According to r2SCAN+rVV10, MnF3 (space group R-3c) (on the lattice of CoF3) has a net moment of 1.0 μB per atom.
At the DFT (r2SCAN) level, SnPbGe3Si3 (space group Pm, monoclinic) shows an energy of formation of 0.2 eV per atom.
At the DFT-PBEsol level, MoIr5 (space group Cmmm, orthorhombic) (pressure: 16 GPa) shows a density of states within about 0.2 eV of the Fermi level of 0.697 states/eV per atom.
As measured, Hf2Pd (I4/mmm) has a volume of 19.48 Å³/atom (diffraction). According to r2SCAN-L, Hf2Pd (space group I4/mmm, tetragonal) has a volume of 19 Å³ per atom.
According to DFT (LDA), Ba2AlNbO6 (space group Fm-3m, cubic) (pressure: 3 GPa) has a volume of 12 Å³ per atom.
According to PET-OMat-S (machine-learned potential), HfTiMnAu (space group P4mm, tetragonal) (with the lattice vectors of HfTiMnNi) (remark: without LO-TO splitting) has a top optical phonon of 345 cm⁻¹.
As measured, MoN (P63mc) has a volume of 10.01 Å³/atom (diffraction). At the OFR2 level, MoN (space group Pnma, orthorhombic) shows a volume of 10 Å³ per atom.
According to DFT-PBEsol, BaScTe3 (space group C2/m, monoclinic) has a mean distance from Ba to its 7 nearest neighbours of 3.512 Å.
At the MACE-MPA-0 (machine-learned potential) level, BeZn2STe2 (space group P63mc) shows an energy of formation of -0.5 eV per atom.
According to DFT (LDA), Li3POSe3 (space group Cm, monoclinic) has a mean electron mass of 0.77 electron masses.
At the DFT-PBEsol level, LaZnAl (space group C2/m, monoclinic) shows a density of states within about 0.2 eV of the Fermi level of 0.729 states/eV per atom and a resistivity times mean free path, ρλ (mean over directions) of 17.16 10⁻¹⁶ Ω m².
At the DFT-PBEsol level, ZnTiN2 (space group I-42d, tetragonal) (shear strain of +1.12% between the [001] and [100] directions) shows a static permittivity of 15.
At the DFT (r2SCAN) level, Ca2Zn3Se5 (space group R3m, rhombohedral) shows a volume of 27 Å³ per atom.
According to DFT-PBEsol, HfNb2Mo (space group P4/mmm, tetragonal) (shear strain of +3% between the [001] and [100] directions) has a lowest optical phonon at the zone centre (negative if imaginary) of 104.7 cm⁻¹.
At the DFT-PBEsol level, CuYGeS4 (space group I-4, tetragonal) shows a mean electron mass of 0.37 electron masses.
At the vdW-DF-cx level, NiAu5Pd2 (space group C222, orthorhombic) (remark: doubtful: it includes the strain energy of another functional's geometry) shows an energy of mixing from Ni3Pd and Au3Pd in the I4/mmm structure of 55.11 meV/atom.
At the PET-OMat-S (machine-learned potential) level, ZrAuCu4 (space group F-43m, cubic) shows an energy of formation of -0.3 eV per atom.
According to r2SCAN+D3(BJ)-ATM, ordered MgS0.5Se0.5 (space group I-42d, tetragonal) has a mean electronic relative permittivity of 4.015, a long-wavelength refractive index (mean over directions) of 2.004 and a birefringence (extraordinary less ordinary index) of 0.001.
At the DFT-PBEsol level, HfV5Sn2 (space group P-4m2, tetragonal) shows a volume of 16 Å³ per atom.
According to PET-MAD-S 1.6 (machine-learned potential), Pt2Ag (space group I4/mmm) has a volume of 16 Å³ per atom.
According to PET-OMAD-S (machine-learned potential), CuAl2-type RhZr2 has a lowest optical phonon at the zone centre (negative if imaginary) of 80.52 cm⁻¹.
According to LDA+U, Pt2GeO6 (space group C2/m, monoclinic) has a volume of 11 Å³ per atom.
According to vdW-DF2, TaGeSi (space group P4/mmm, tetragonal) has an energy of formation of 0.1 eV per atom.
At the TM level, LuScB2O6 (space group R-3) shows a volume of 11 Å³ per atom.
According to hybrid DFT (HSE06), CsRb5Au2Br4 (space group C2/m, monoclinic) (-0.5% biaxial strain parallel to (001)) has a theoretical band gap of 3.8 eV.
According to DFT (r2SCAN), CaPbZr2O6 (space group Imm2, orthorhombic) (remark: doubtful: two programs disagree under PBEsol) has an energy of formation of -3.1 eV per atom.
At the PET-OMat-S (machine-learned potential) level, TaPd2Al (space group P4/mmm, tetragonal) shows an elastic constant C44 of 104.2 GPa, a Poisson's ratio (Hill average) of 0.317, a longitudinal speed of sound in a polycrystal of 4.903 km/s, a transverse speed of sound in a polycrystal of 2.540 km/s and an elastic Debye temperature of 340.6 K.
According to PBEsol+SOC, Fe2CoSn3 (space group Cmmm, orthorhombic) (remark: doubtful: the result may owe much to the strain of another method's geometry) has a density of states within about 0.2 eV of the Fermi level of 1.262 states/eV per atom and a largest spin moment on one atom of 1.988 μB.
According to DFT-PBEsol, In2Ga4AlP7 (space group Imm2, orthorhombic) (uniaxially strained by +2% along [100]) (remark: doubtful) has a mean electronic relative permittivity of 10.61 and a long-wavelength refractive index (mean over directions) of 3.258.
At the rVV10 level, Sb3AlSe2S2Te2 (space group Cm, monoclinic) shows a volume of 29 Å³ per atom.
According to DFT (LDA), RuPt (space group P4/mmm, tetragonal) has a volume of 14 Å³ per atom.
In the lab, unstrained YAlO3 (P63/mmc) shows a volume of 12.34 Å³/atom (diffraction). According to DFT-PBEsol, YAlO3 (space group Pnma, orthorhombic) (uniaxially strained by -1.2% along [100]) has a volume of 10 Å³ per atom.